DFT results

At the revPBE level, β-MnO<sub>2</sub> (ε = +2% along [001], all other strain components zero) shows an electronic density of states near the Fermi level (within about 0.2 eV) of 0.161 states/eV per atom and a largest local magnetic moment (spin contribution) of 2.468 μ_B. Experiment gives unstrained MnO2 (rutile, P42/mnm) an ordered moment of 2.34 μB (for Mn, neutron scattering).

At the DFT-PBEsol level, HfSi<sub>3</sub>C<sub>2</sub>Ge<sub>2</sub> (P3m1, trigonal) shows an electronic density of states near the Fermi level (within about 0.2 eV) of 0.346 states/eV per atom.

At the LAK level, NbMoNi<sub>6</sub> (P-6m2, hexagonal) (at 2.5 GPa) shows an electronic density of states near the Fermi level (within about 0.2 eV) of 0.625 states/eV per atom.

At the GFN1-xTB (tight binding) level, Ge<sub>3</sub>C (P-4m2, tetragonal) (+1% strain applied along the [100] axis) shows an electronic density of states near the Fermi level (within about 0.2 eV) of 0.066 states/eV per atom, a strain energy of 0.712 meV atom⁻¹ and a uniaxial normal stress (compression negative) of 1.234 GPa.

At the DFT-PBE level, Ga<sub>4</sub>As<sub>2</sub>NSb (Pm, monoclinic) shows an electronic density of states near the Fermi level (within about 0.2 eV) of 0.103 states/eV per atom.

According to DFT (r2SCAN), TiTaCN (R3m, rhombohedral) has an electronic density of states near the Fermi level (within about 0.2 eV) of 0.329 states/eV per atom and a ⟨v<sub>F</sub>⟩ of 6.784 10⁵ m/s.

At the DFT-PBEsol level, IrNi3Ge2Si2 (Pm) (+3% biaxial strain in the (001) plane) shows an electronic density of states near the Fermi level (within about 0.2 eV) of 0.318 states/eV per atom, a strain energy of 18.08 meV atom⁻¹ and a mean in-plane normal stress in the tension-positive convention of 7.081 GPa.

According to DFT-PBEsol, RhPt<sub>2</sub> (P-3m1, trigonal) (+2.25% biaxial strain parallel to (0001)) has an electronic density of states near the Fermi level (within about 0.2 eV) of 1.891 states/eV per atom and a ⟨v<sub>F</sub>⟩ of 3.514 10⁵ m/s.

According to DFT (r2SCAN), IrAl (P3m1) (-3% biaxial strain in the (0001) plane) has an electronic density of states near the Fermi level (within about 0.2 eV) of 0.534 states/eV per atom.

At the LAK level, double perovskite Sr<sub>2</sub>VMoO<sub>6</sub> (remark: not the ground state; doubtful) shows an electronic density of states near the Fermi level (within about 0.2 eV) of 0.364 states/eV per atom.

According to PBE+D3(BJ), HfSe<sub>2</sub> (Fm-3m, cubic) has an electronic density of states near the Fermi level (within about 0.2 eV) of 0.289 states/eV per atom, a ⟨v<sub>F</sub>⟩ of 5.399 10⁵ m/s and a total-energy difference E − E_P21/c of 260.4 meV atom⁻¹.

According to optB86b-vdW, LuNi<sub>2</sub>B<sub>2</sub>C (I4/mmm, tetragonal) (at 2 GPa) has an electronic density of states near the Fermi level (within about 0.2 eV) of 0.491 states/eV per atom.

At the DFT-PBE level, FeNi (P-6m2, hexagonal) shows an electronic density of states near the Fermi level (within about 0.2 eV) of 0.862 states/eV per atom, a ⟨v<sub>F</sub>⟩ of 3.301 10⁵ m/s, a spin polarization near the Fermi level of -56.27 % and a largest local magnetic moment (spin contribution) of 2.524 μ_B. In experiments on FeNi (alloy, Fm-3m), the ordered moment is 2.6 μB (for Fe, neutron diffuse scattering).

According to DFT-PBEsol, Ag<sub>2</sub>I<sub>3</sub> (R-3c, rhombohedral) has an electronic density of states near the Fermi level (within about 0.2 eV) of 1.133 states/eV per atom.

At the DFT (LDA) level, WMoCuAl<sub>5</sub> (P4/mmm, tetragonal) (+1.6% biaxial strain parallel to (001)) (remark: doubtful) shows an electronic density of states near the Fermi level (within about 0.2 eV) of 0.126 states/eV per atom.

According to DFT-PBEsol, Cr<sub>2</sub>Tl (I4/mmm, tetragonal) has an electronic density of states near the Fermi level (within about 0.2 eV) of 0.928 states/eV per atom, a ⟨v<sub>F</sub>⟩ of 2.961 10⁵ m/s, a modulus of rigidity (Hill average) of 71.18 GPa, a Young's modulus E in the Hill approximation of 187.2 GPa, an elastic modulus C<sub>11</sub> of 293.1 GPa and an elastic modulus C<sub>12</sub> of 104.8 GPa.